Computed values

crystal & space group & system & method & remark & highest optical phonon frequency at Γ [1/cm] & observed \\
\hline
GaB4P5 & Cm & - & PET-OMat-S (machine-learned potential) & without LO-TO splitting & 745 & - \\
CuAu-ordered Ga2SbAs & P-4m2 & - & PW91 & without LO-TO splitting & 228 & - \\
K$_2$AgBr$_3$ & P$\bar{3}$m1 & - & PBEsol & without LO-TO splitting & 163 & - \\
CSi$_3$ & R3m & - & GFN1-xTB (tight binding) & without LO-TO splitting & 636 & - \\
WSO$_6$ & P42$_1$2 & - & PET-MAD-S 1.6 (machine-learned potential) & without LO-TO splitting & 1278 & - \\
B2 RuAl & Pm-3m & +1% biaxial strain in the (111) plane & CHGNet 0.3.0 (machine-learned potential) & without LO-TO splitting & 168 & - \\
wurtzite CdO & P6$_3$mc & - & PBEsol & without LO-TO splitting & 436 & CdO (rocksalt, Fm-3m): highest zone-centre phonon 262 cm⁻¹ (infrared measurements) \\
B2 AgMg & Pm$\bar{3}$m & cell parameters taken from AgCd & MACE-MPA-0 (machine-learned potential) & without LO-TO splitting & 169 & - \\
CdHf$_5$ & P$\bar{6}$2m & - & SevenNet-0 (machine-learned potential) & without LO-TO splitting & 102 & - \\
InS & - & ultrathin sheet & PBE & without LO-TO splitting & 280 & - \\
antifluorite Na$_2$S & - & (001) plane strained biaxially by +0.8% & PBE & without LO-TO splitting & 194 & - \\
NaCl-type BaS & - & +2% strain along [110], no Poisson relaxation & PET-OMAD-S (machine-learned potential) & without LO-TO splitting & 146 & unstrained BaS (Fm-3m): highest zone-centre phonon 150 cm⁻¹ (infrared reflection TO mode) \\